Calculated properties

At the PBEsol level, AlBN2 (R3m) (-1% axial strain in the [0001] direction) shows an elastic strain energy of 1.702 meV/atom and a uniaxial stress σ (positive in tension) of -6.473 GPa.
In the lab, NaI (Fm-3m) at ambient pressure shows a volume of 33.90 Å³/atom (diffraction). According to PBEsol, rock-salt sodium iodide (pressure: 1 GPa) has a mean atomic volume of 31.1 Å³ per atom.
In experiments on Os (P63/mmc), the resistivity is 8.1 μΩ cm (polycrystal, 273 K, handbook value). According to r2SCAN, Os (P63/mmc) has a ρ(300 K) of 7.3 micro-ohm cm.
According to PBEsol+D3(BJ), cubic barium difluoride (pressure: 5 GPa) (remark: doubtful) has a mh* (harmonic average over directions) of 2.984 m0.
At the TASK level, otavite (cadmium(II) carbonate) shows an electron effective mass of 0.68 m0.
At the PBEsol level, 2H-copper(I) gallium oxide shows an electron effective mass of 0.47 m0.
At the MACE-MPA-0 (machine-learned potential) level, NbTiCP (P4/mmm) shows a lowest optical phonon frequency at Γ (imaginary shown as negative) of -180.9 cm-1.
In the lab, unstrained ZnSe (F-43m) shows a band gap of 2.8 eV (0 K). At the GW (G0W0@PBE) level, ZnSe (zinc monoselenide) (+1% isotropic strain within the (001) plane) shows a calculated energy gap of 2.29 eV.
At the PBE level, WRhCo2 (P4/mmm) (on the lattice of TaRhCo2) shows an average DOS within approximately ±0.2 eV of the Fermi level of 0.604 states/eV per atom, a mean Fermi speed of 3.003 10⁵ m/s, a spin polarization near the Fermi level of -16.66 % and a maximum local spin moment of 0.441 μ_B.
As measured, Zr (hcp, P63/mmc) at ambient pressure has a bulk modulus of 95.3 GPa (298 K, self-consistent average of single-crystal elastic constants). According to PET-OMAD-S (machine-learned potential), α-Zr (P63/mmc) (at 3 GPa) has a bulk modulus of 97 GPa.
In the lab, Ti (P63/mmc) at ambient pressure shows a volume of 17.66 Å³/atom (diffraction). At the MEAM (force field) level, α-titanium (pressure: 10 GPa) shows a mean atomic volume of 16.3 Å³ per atom.
According to PBEsol, Al3Pt2 (P-3m1) (-3% isotropic strain within the (0001) plane) has a mean atomic volume of 15.3 Å³ per atom.
At the PBEsol level, TaHfC (R3m) (remark: without LO-TO splitting) shows a top zone-centre optical mode of 659 cm-1.
According to SevenNet-0 (machine-learned potential), AlB2-type lutetium diboride has a formation energy from the elements of -0.73 eV/atom.
At the optB86b-vdW level, Ga2AlN3 (I-4m2) shows a mean atomic volume of 11.2 Å³ per atom.
At the PBEsol level, InP3 (R-3m) shows a formation energy from the elements of -0.10 eV/atom.
According to PET-MAD-S 1.6 (machine-learned potential), AlB2-type titanium diboride (P6/mmm) (-1.2% axial strain in the [1-100] direction) has an elastic strain energy of 2.124 meV/atom and a uniaxial stress σ (positive in tension) of -6.592 GPa.
At the MACE-MPA-0 (machine-learned potential) level, TiMo (Pm-3m) shows a bulk modulus of 127 GPa.
Experimentally, unstrained Al2MgC2 (P-3m1) has a volume of 11.49 Å³/atom (298 K, diffraction). At the PBEsol level, T2-Al2MgC2 (P-3m1) (+1.6% isotropic strain within the (11-20) plane) shows a mean atomic volume of 11.7 Å³ per atom.
When K2Se (Fm-3m) at ambient pressure is measured, the volume is 37.69 Å³/atom (diffraction). According to PBEsol, antifluorite dipotassium selenide (Fm-3m) (pressure: 2 GPa) has a mean atomic volume of 33.4 Å³ per atom.
In the lab, SrSi (Cmcm) shows a volume of 27.64 Å³/atom (diffraction). According to PBE, SrSi (strontium monosilicide) (Cmcm) has a mean atomic volume of 27.8 Å³ per atom.
As measured, Be2MgN2 (P-3m1) has a volume of 7.70 Å³/atom (diffraction). At the PBEsol level, Be2MgN2 (P-3m1) shows a mean atomic volume of 7.7 Å³ per atom.
In the lab, TiC (Fm-3m) shows a volume of 10.13 Å³/atom (diffraction). At the PBEsol level, rock-salt titanium(IV) carbide (Fm-3m) shows a mean atomic volume of 9.9 Å³ per atom.
At the PBEsol level, AlBAs2 (P-4m2) (+1% biaxial strain in the (001) plane) shows a polycrystalline longitudinal sound velocity of 6.346 km/s, a S-wave velocity of the polycrystalline material of 3.784 km/s and a ΘD (elastic) of 474.1 K.
According to LDA, rock-salt scandium monobismuthide (Fm-3m) has a formation energy from the elements of -0.79 eV/atom.
At the r2SCAN level, HfWN2 (P-6m2) shows a C33 of 631.9 GPa, a C44 of 194.2 GPa, a Hill-averaged Poisson ratio of 0.228, a polycrystalline longitudinal sound velocity of 6.333 km/s, a S-wave velocity of the polycrystalline material of 3.759 km/s and a ΘD (elastic) of 558.0 K.
According to PBEsol, rock-salt barium monotelluride (Fm-3m) (+2% isotropic strain within the (110) plane) (remark: doubtful) has an electron effective mass of 0.35 m0.
At the PBEsol level, TiOS (P213) (at the lattice parameters of ZrOS) shows a mean NN distance of 2.163 Å and a Ti-site bond length averaged over the 3 nearest neighbours of 2.054 Å.
As measured, ZnO (P63mc) at ambient pressure has a band gap of 3.3 eV (298 K). According to GW (G0W0@PBE), ZnO (zinc monoxide) (pressure: 8 GPa) has a calculated minimum direct band gap of 2.199 eV.
At the PBEsol level, NbTi2CN2 (I4/mmm) shows an average DOS within approximately ±0.2 eV of the Fermi level of 0.342 states/eV per atom, a Voigt–Reuss–Hill shear modulus of 207.2 GPa, an E_Hill of 506.6 GPa, a C11 of 564.3 GPa, a C12 of 230.4 GPa and a C13 of 114.4 GPa.
At the PBEsol level, half-Heusler PtHfGe (-1% isotropic strain within the (110) plane) shows a calculated energy gap of 1.07 eV.
According to PBEsol, Cd2SrSb2 (P-3m1) has a Voigt–Reuss–Hill shear modulus of 18.19 GPa, an E_Hill of 47.74 GPa, a C11 of 80.33 GPa, a C12 of 29.13 GPa, a C13 of 25.53 GPa and a C33 of 63.86 GPa.